DFT results

Compound	Symmetry	Case	Theory	Remark	Result	expt.
Au	Fm-3m	-	WC	-	volume 17 Å³/atom	volume = 16.96 Å³/atom (diffraction)
TiSi	Cmmm	(100) surface, 3.6 Å film	GGA-PBE	-	density of states within about 0.2 eV of the Fermi level 1.158 states/eV per atom	-
MnNb₂Si₆	C222	(0 0 1) facet, 6.5 Å slab	GGA-PBE	-	density of states within about 0.2 eV of the Fermi level 0.677 states/eV per atom; largest spin moment on one atom 0.002 μB	-
ordered Cd₀.₅Hg₀.₅Se₀.₂₅Te₀.₇₅	R3m	(11-20) facet, 9.3 Å slab	r²SCAN	-	mean distance to the nearest neighbour 2.714 Å; distance between the film's outermost nuclei 7.517 Å; shortest distance between two atoms 2.594 Å	-
SnHgSeTe	Pm	As substituting for Se (next to 1 Hg and 5 Sn), under -1.6% of biaxial strain in the (100) plane ({100} on the underlying tetragonal axes), 25% As	r²SCAN+rVV10	-	density of states within about 0.4 eV of the Fermi level 0.342 states/eV per atom	-
Cd₂HgSeTe₂	I-4m2	-	MACE-MPA-0 (machine-learned potential)	-	energy of formation -0.4 eV/atom	-
B19′ TiNi	-	(0 1 0) facet, 9.9 Å slab	GGA-PBEsol	-	work function 4.4 eV	-
SnSi4C5	P3m1	In substituting for Sn, 1 in 4	RPBE	doubtful: it includes the strain energy of another functional's geometry	substitution energy 0.6 eV	-
Hg₂K	Imma	neutral Hg monovacancy, 24-atom simulation cell, K-rich chemical potentials	r²SCAN	-	defect formation energy 0.0 eV	-
body-centered cubic Nb	-	(1 1 1) facet, 6.7 Å slab	LDA	-	density of states within about 0.2 eV of the Fermi level 1.068 states/eV per atom	-
InAlO3	R3m	-	HSE06+D3(BJ)-ATM	-	theoretical band gap 3.7 eV	-
Pt₃Ir	P4/mmm	(1 1 0) facet, 7.9 Å slab	GGA-PBE	-	surface energy 2.0 J/m2	-
zinc-blende SiC	-	-	HSE06	-	theoretical widest gap near the Fermi level 2.255 eV; theoretical gap between filled and empty levels 2.255 eV	band gap = 2.2 eV (β (cubic, diamond-type))
Ga₃PAs₂	Pmn2₁	(1 0 0) facet, 4.0 Å slab	WC	-	electron affinity 3.7 eV	-
MgZn2O3	P3m1	-	GGA-PBEsol	-	volume 12 Å³/atom	-
CoNiO₂	R-3m	(11-20) facet, 8.3 Å slab	PET-OMat-S (machine-learned potential)	-	surface energy 0.9 J/m2	-
Ni₄WHf	-	(100) film, approximately 8 Å in thickness, {001}-oriented in the parent tetragonal frame, cobalt in place of the outermost nickel	GGA-PBEsol	-	net moment 0.2 μB/atom	-
ordered Hf₀.₂Ti₀.₈N	C2/m	O substituting for N (next to 2 Hf and 4 Ti), 1 of 15 replaced	SevenNet-0 (machine-learned potential)	-	substitution energy -1.5 eV	-
InTe	R3m	sheet, 2-layer-thick film	HSE06@PBE	-	theoretical smallest direct gap 1.555 eV	InTe (P63/mmc): band gap = 2.1 eV (film, 1 layer, scanning tunnelling spectroscopy)
SnSi2O6	C2	N substituting for O (site 2 of 3), 1 in 24	GGA-PBEsol	-	substitution energy 5.1 eV	-
Zn₂GeP₂Cl₂	C2	sheet, 1L	HSE06@PBE	doubtful	electron affinity 3.5 eV	-
NiPtGeSi	P2₁/m	(0 1 0) facet, 7.2 Å slab	GGA-PBE	-	mean distance to the nearest neighbour 2.330 Å; distance between the film's outermost nuclei 5.729 Å; shortest distance between two atoms 2.260 Å	-
CoMnLi₂As₂	P-4m2	(0 0 1) facet, 18.7 Å slab	GGA-PBE	doubtful	density of states within about 0.2 eV of the Fermi level 0.581 states/eV per atom; spin polarisation near the Fermi level -15.07 %; largest spin moment on one atom 2.299 μB	-
H₄MnO₂Br₂	C2/m	-	r²SCAN	not the ground state	net moment 0.6 μB/atom	-